{"compound": "ordered Ga0.25Al0.75N", "space_group": "P3m1", "expt.": "Ga0.25Al0.75N (alloy, wurtzite, P63mc): band gap 5.25 eV (film, 300 K, deep-UV photoluminescence)", "method": "MGGAC", "calculated energy gap [eV]": 4.31}